DFT results

compound  space group  system  method  remark  result  experiment
Mg2Ni3O8  C2/m  -  AMSET without the carriers' screening of phonons (r2SCAN's bands fitted to HSE06's, with spin-orbit coupling)  -  relative contribution of polar optical phonons to hole scattering in the pure crystal at 600 K 98 %; ratio of the maximum p-type power factor along the best axis to the worst-axis power factor at the same carrier concentration (AMSET, 600 K) 1.5; (S²σ)_max for hole doping along the highest-PF axis (AMSET, T = 600 K) 4.2 μW/(cm K²); AMSET-predicted p-type electrical conductivity at a carrier density of 10¹⁹ cm⁻³ and T = 600 K 1 S/cm; hole mobility at p = 10¹⁹ cm⁻³ and 600 K (AMSET) 1 cm²/(V s)  -
Hf3Sb2O9  C2  element: O  HSE06, with a core hole and no reference  -  mean O 1s BE (HSE06 with a core hole) 528.24 eV  -
PbHfO₃ (lead hafnate)  R3̄  -  r2SCAN  -  bulk modulus B0 36 GPa  PbHfO3 (orthorhombic perovskite, Pbam): bulk modulus = 142 GPa
β-digallium triselenide  -  -  r2SCAN+rVV10  -  volumetric mass density 5.08 g/cm³; ΔE vs. competing phases -24 meV/atom; cohesive energy Ec 3.53 eV/atom  Ga2Se3 (phase not stated): cohesive energy = 3.37 eV per atom (heats of formation)
GaAsO₄ (gallium orthoarsenate)  P2₁/c  -  r2SCAN  -  shear modulus 132 GPa; E 329 GPa  -
ScNiH3  Cmcm  -  r2SCAN  the magnetic order is undecided  maximum local magnetic moment 0.51 Bohr magnetons; saturation magnetisation μ_0M_s 0.21 T; absolute DOS spin polarization at EF 40 %; FM stabilisation energy against the most favourable competing order 2 meV per magnetic atom  -
wilkmanite (trinickel tetraselenide)  -  (101) facet  r2SCAN  -  specific surface energy 0.29 J m-2  -
PrRu₄B₄  P4₂/n  -  r2SCAN  -  heat of formation -0.52 eV/atom  -
RbAlSi₇P₂  P2₁/m  -  HSE06  -  heat of formation -0.20 eV/atom  -
Ru₂Ir₂BeSi₂  Pnma  -  r2SCAN  -  V/N 12.4 Å^3/atom  -
Hg₄As₆O₁₁  C2/c  -  Meep, on r2SCAN+rVV10 with the gap of HSE06  -  wire-grid polarizer extinction ratio at 193 nm 33.2 dB; wire-grid polarizer transmittance at 193 nm 29 %  -
MoSi₂CN₃  R3m  -  r2SCAN  -  V/N 10.9 Å^3/atom  -
TiNbO₃N  P2₁  -  r2SCAN  -  V/N 10.2 Å^3/atom  -
W₃RuP₄  Pm  -  r2SCAN  -  volumetric mass density 11.25 g/cm³; ΔE vs. competing phases 83 meV/atom; cohesive energy Ec 5.86 eV/atom; electronic density of states at the Fermi level N(EF) 0.45 per eV per atom  -
hcp elemental silver  P6₃/mmc  (202̄1) facet  r2SCAN  -  specific surface energy 0.98 J m-2  Ag (Fm-3m): mean surface energy = 1.14 J/m² (crystal-vapour)
Ag₃AuIn₂Ga₂Te₈  P4̄  temperature: 300  r2SCAN+rVV10  -  lattice thermal conductivity along the most conductive direction at room temperature (BTE, r2SCAN) 0.55 W/(m·K); isotopically pure average lattice thermal conductivity at room temperature (r2SCAN, BTE) 0.51 W/(m·K); relative weight of four-phonon processes in the scattering of heat-conducting phonons at room temperature (r2SCAN Boltzmann transport) 29.0 %; κ-weighted median phonon MFP (r2SCAN, BTE, 300 K) 6.4 nm; lattice contribution to the thermal conductivity along a at room temperature (Boltzmann transport, r2SCAN functional) 0.55 W/(m·K); lattice contribution to the thermal conductivity along b at room temperature (Boltzmann transport, r2SCAN meta-GGA) 0.55 W/(m·K)  -
SnMoO4  P21/c  -  r2SCAN  -  Ep,mid/Ep,max of the three principal plasma energies 0.91; fraction of incident solar radiation absorbed by a flat surface 74 %; visible light transmission (VLT) at 200 nm film thickness 19 %; −ε1/ε2 at 555 nm 0.00; optical reflectance for 555 nm light 11 %; polarization-dependent reflectance difference (555 nm) 10 points  -
SnSb₂  P3̄m1  -  r2SCAN+rVV10  -  plasma energy along the a direction 9.89 eV; b-axis plasma energy ħω_p 9.89 eV; ωp (E ∥ c) 10.04 eV; ωp (maximum over directions) 10.04 eV  -
SnGe4Te5  R3m  -  r2SCAN+rVV10  -  heat of formation -0.08 eV/atom  -
jacutingaite-type HgPd₂Se₃  -  -  r2SCAN  -  shear modulus 20 GPa; E 53 GPa  -
Ge₃SiO₄Se₄  P4̄  -  r2SCAN  -  net magnetization 0.00 μ_B/atom  -
Be₂B₂O₅  Pna2₁  -  r2SCAN  -  V/N 7.1 Å^3/atom  -
ZnAlON  P4₁2₁2  (001) facet  r2SCAN  -  VBM depth below vacuum 5.10 eV  -
InSb₂Se₄Cl  C2/m  -  r2SCAN+rVV10  -  frequency of the lowest-lying optic mode at the zone centre 36 cm-1; top of the phonon spectrum at Γ with the LO–TO correction applied 211 cm-1; average frequency of the IR-active modes 61 cm-1  -
CdGa2SnP4  I-4  -  r2SCAN+rVV10  -  bulk modulus B0 78 GPa  -
LaHfN2  Fd-3m  -  r2SCAN, from the optical spectrum  -  conduction-electron plasma energy 4.75 eV  -
Sn₅Se₇  C2/m  -  r2SCAN+rVV10  -  volumetric mass density 5.91 g/cm³; ΔE vs. competing phases 27 meV/atom; cohesive energy Ec 3.43 eV/atom; electronic density of states at the Fermi level N(EF) 0.19 per eV per atom  -
zircon-type lutetium orthovanadate  I4₁/amd  -  r2SCAN+U  -  V/N 12.8 Å^3/atom  volume = 12.80 Å³/atom (298 K, diffraction)
ZnGa₂GeAs₄  I4̄  temperature: 300  r2SCAN+rVV10  -  lattice thermal conductivity along the most conductive direction at room temperature (BTE, r2SCAN) 28.44 W/(m·K); isotopically pure average lattice thermal conductivity at room temperature (r2SCAN, BTE) 28.45 W/(m·K); relative weight of four-phonon processes in the scattering of heat-conducting phonons at room temperature (r2SCAN Boltzmann transport) 10.0 %; κ-weighted median phonon MFP (r2SCAN, BTE, 300 K) 247.1 nm; lattice contribution to the thermal conductivity along a at room temperature (Boltzmann transport, r2SCAN functional) 28.44 W/(m·K); lattice contribution to the thermal conductivity along b at room temperature (Boltzmann transport, r2SCAN meta-GGA) 28.44 W/(m·K)  -
BePtO₃  R3̄c  -  r2SCAN  -  bulk modulus B0 244 GPa  -
Cu₄B₄TeSe₇  P2  -  HSE06  -  static dielectric constant 8.9  -
defect chalcopyrite cadmium thioaluminate  -  -  r2SCAN+rVV10  -  V/N 22.3 Å^3/atom  volume = 22.82 Å³/atom (diffraction)